| Crystal | Space group | Case | Method | Remark | Result | measured |
|---|---|---|---|---|---|---|
| CsNaY2Se4 | P-6m2, no. 187 | - | DFT (PBEsol) | - | mean electron mass 0.48 electron masses | - |
| EuCuCoP2 | I-4m2, no. 119 | - | LDA+U | - | density of states within about 0.2 eV of the Fermi level 0.680 states/eV per atom; spin polarisation near the Fermi level 6.59 %; largest spin moment on one atom 6.654 μB | - |
| Hf2Mo | I4/mmm, no. 139 | - | vdW-DF-cx | doubtful: it includes the strain energy of another functional's geometry | energy of formation 0.0 eV per atom | - |
| Al5NP4 | R3m | - | HSE06 hybrid DFT | - | volume 18 Å³ per atom | - |
| ScBrCl2 | P1, no. 1 | - | HSE06+D3 | - | volume 29 Å³ per atom | - |
| Pb4Cd2S3Se3 | C2/m, no. 12 | - | r2SCAN meta-GGA | - | volume 26 Å³ per atom | - |
| LaPt2Ga | R-3m, no. 166 | - | PET-OMAD-S (machine-learned potential) | - | lowest optical phonon at the zone centre (negative if imaginary) 62.54 cm⁻¹ | - |
| La2Co2NiPtAs4 | C222 | - | MACE-MPA-0 (machine-learned potential) | - | bulk modulus 96 GPa | - |
| TiO3 | R-3c, no. 167 | on the lattice of IrO3 | r2SCAN meta-GGA | doubtful | net moment 0.5 μB per atom | - |
| LaCoP | I41md, no. 109 | on the lattice of LaRhP | r2SCAN meta-GGA | - | calculated band gap 0.0 eV | - |
| YC2 | Fmmm | - | DFT (PBEsol) | - | density of states within about 0.4 eV of the Fermi level 0.260 states/eV per atom | - |
| Hg3SeTe2 | I-4m2, no. 119 | -0.75% uniaxial strain along [100] | BEEF-vdW | - | volume 36 Å³ per atom | - |
| Pb4CdSTe4 | R-3m, no. 166 | -0.8% biaxial strain in the (0001) plane | r2SCAN+SOC | - | calculated band gap 0.3 eV | - |
| double perovskite Ca3WO6 | - | +1.5% shear strain between [100] and [010] | r2SCAN meta-GGA | - | energy relative to the unstrained cell 0.657 meV/atom; shear stress 1.092 GPa | - |
| InNbO4 | F-43m, no. 216 | - | mBEEF | - | volume 29 Å³ per atom | InNbO4 (P2/c): volume = 11.96 Å³/atom (diffraction) |
| Ba2AlAu | Amm2, no. 38 | - | DFT-LDA | - | energy of formation -0.4 eV per atom | - |